How well do first-principles methods describe SnTaS2 (P63/mmc)?

### Band gap
| source | value | notes |
|---|---|---|
| revTPSS | 0.00 eV | calculated |
| vdW-DF3-opt2 | 0.00 eV | calculated |
| rSCAN | 0.00 eV | calculated |
| r2SCAN+rVV10 | 0.00 eV | calculated |
| HSE06 | 0.00 eV | calculated |
| vdW-DF-cx | 0.00 eV | calculated |
| TPSS | 0.00 eV | calculated |
| r2SCAN | 0.00 eV | calculated |
| RPBE | 0.00 eV | calculated |
| WC | 0.00 eV | calculated |
| PBE | 0.00 eV | calculated |
| HSEsol | 0.00 eV | calculated |
| PW91 | 0.00 eV | calculated |
| PBEsol | 0.00 eV | calculated |
| expt. | 0 eV | a metal, no gap |

### Volume
| source | value | notes |
|---|---|---|
| PBEsol | 20.41 Å³/atom | calculated |
| r2SCAN | 21.01 Å³/atom | calculated |
| r2SCAN+rVV10 | 20.72 Å³/atom | calculated |
| vdW-DF-cx | 20.52 Å³/atom | calculated |
| PBE | 21.35 Å³/atom | calculated |
| HSEsol | 20.22 Å³/atom | calculated |
| vdW-DF3-opt2 | 20.84 Å³/atom | calculated |
| PET-OMat-S (machine-learned potential) | 21.45 Å³/atom | calculated |
| MACE-MPA-0 (machine-learned potential) | 21.56 Å³/atom | calculated |
| PET-MAD-S 1.6 (machine-learned potential) | 21.11 Å³/atom | calculated |
| expt. | 20.49 Å³/atom | diffraction |

### Lattice constant c
| source | value | notes |
|---|---|---|
| PBE | 17.69 Å | calculated |
| r2SCAN | 17.52 Å | calculated |
| PBEsol | 17.42 Å | calculated |
| expt. | 17.434 Å | 295 K |
| expt. | 17.44 Å | neutron powder diffraction |
| expt. | 17.442 Å | powder X-ray diffraction |

### Debye temperature
| source | value | notes |
|---|---|---|
| r2SCAN | 261 K | calculated |
| expt. | 257 K | polycrystal, calorimetric, T^3 term of the heat capacity just above Tc |
| expt. | 229 K | polycrystal, calorimetric, T^3 term of the heat capacity |
| expt. | 176 K | effective lattice temperature seen by Sn, high-temperature region, 119Sn Mössbauer recoil-free fraction |

### Density
| source | value | notes |
|---|---|---|
| r2SCAN+rVV10 | 7.29 g/cm³ | calculated |
| PBEsol | 7.4 g/cm³ | calculated |
| vdW-DF3-opt2 | 7.25 g/cm³ | calculated |
| PBE | 7.07 g/cm³ | calculated |
| HSEsol | 7.47 g/cm³ | calculated |
| r2SCAN | 7.18 g/cm³ | calculated |
| vdW-DF-cx | 7.36 g/cm³ | calculated |
| expt. | 7.31 g/cm³ | density from cell, neutron powder diffraction |

### Superconducting temperature
| source | value | notes |
|---|---|---|
| PBEsol+SOC, by Allen and Dynes formula | 1.1 K | calculated |
| PBEsol+SOC | 0.92 K | calculated |
| PBEsol+SOC, by McMillan's formula | 1.1 K | calculated |
| expt. | 2.95 K | - |